DFT results

compound; space group; system; experimental value; method; remark; magnetization M [μB/atom]
TiV7O16; P1, no. 1; -; -; r²SCAN; -; 0.3
MnPtCu2; I4/mmm, no. 139; (100) facet, film thickness 5.5 Å; -; r2SCAN+rVV10; -; 1.2
Co6Cu2AgAl6; Fmmm, no. 69; -; -; BEEF-vdW; -; 0.5
Sr2MnO3F; P4/nmm, no. 129; (100) facet, film thickness 7.6 Å; -; optB88-vdW; not the ground state; 0.6
Ba2FeNbO6; Fm-3m, no. 225; -; -; r²SCAN; not the ground state; 0.5
TaRhCoZn; F-43m, no. 216; (110) facet, film thickness 6.4 Å; -; r²SCAN; -; 0.2
GdTaO4; P2/c, no. 13; -; GdTaO4 (C2/c): saturation moment per atom 1.147 μB (powder, saturating magnetisation at 2 K and 9 T); PBEsol; -; 1.2
Co2Cu5; Immm, no. 71; (100) facet, film thickness 6.1 Å; -; r²SCAN; -; 0.6
Pd3Pt3CoAl2; Cm, no. 8; -; -; PBEsol; -; 0.2
ScMnGe; P4/nmm, no. 129; (001) facet, film thickness 6.7 Å; -; optB86b-vdW; -; 0.7
FeCoPt; I4mm, no. 107; (110) facet, film thickness 9.5 Å; -; PBEsol; -; 1.6
CaRuO3; R-3c, no. 167; (11-20) facet, film thickness 8.2 Å; -; HSE12; -; 0.4
VPd3; Pm-3m, no. 221; -; -; optB86b-vdW; -; 0.3
LaRuCo2; R3m, no. 160; (11-20) facet, film thickness 4.1 Å; -; r²SCAN; -; 1.0
Mn2Co3PtNi2; Cmmm; -; -; AM05+SOC; -; 1.5
MnS2O6F2; P-3, no. 147; -; -; LDA+U+SOC; -; 0.5
VIr2; I41/amd, no. 141; (101) facet, film thickness 3.7 Å; -; vdW-DF2; -; 0.0
Rh2NiSn; Fm-3m, no. 225; (110) facet, film thickness 8.6 Å; -; optPBE-vdW; -; 0.3
Co6Pd; I4/mmm, no. 139; (100) facet, film thickness 5.1 Å; -; vdW-DF; -; 1.6
FeTa2O6; C2/m, no. 12; (010) facet, film thickness 3.8 Å; -; PBEsol; -; 0.4
IrCoGe2; P4/mmm; (110) surface, 4.1 Å film; -; PBEsol; -; 0.3
Co3PtNi3; P63/m, no. 176; (0001) facet, film thickness 10.2 Å; -; r2SCAN+rVV10; -; 1.2
CaCuP2; -; (100)-oriented film, thickness: approx. 10 Å, indexing: ordered cell, substitution: La for outermost Ca; -; TASK; -; 0.0
Ti3Co2Al; P4/mmm; (110) surface, 8.0 Å film; -; PBEsol; -; 0.0
PtNi2; Cmcm, no. 63; (001) facet, film thickness 9.2 Å; -; HSE06; doubtful: the cells may be in different spin or electronic states, so their differences needn't come from the stated change; 0.8
NaCrSe2; R3m, no. 160; -; NaCrSe2 (R-3m): saturation moment per atom 0.75 μB (single crystal, in a saturating field, 2 K, SQUID magnetometry); rMS-RPBEl; -; 0.8
FeNi2; P-62m; -; FeNi2 (alloy, Fm-3m): saturation moment per atom 1.444 μB (2 K, SQUID); PBEsol; -; 1.3
CsSmS2; R-3m, no. 166; -; -; HSE06; -; 1.2
MgOsO4; -; (010)-oriented film, ~13 Å slab cut parallel to {110} of the tetragonal parent structure, with S occupying the outermost O sites; -; HSE06; -; 0.1
FeCo5Zn2; I4/mmm, no. 139; (100) facet, film thickness 9.8 Å; -; MS1; -; 1.4
Fe3Ni2; Pmna, no. 53; -; Fe0.6Ni0.4 (alloy, Fm-3m): saturation moment per atom 1.78 μB (magnetisation); HSE06; -; 2.1
VCo3; R-3m, no. 166; (0001) facet, film thickness 8.0 Å; -; r2SCAN+rVV10; doubtful; 0.6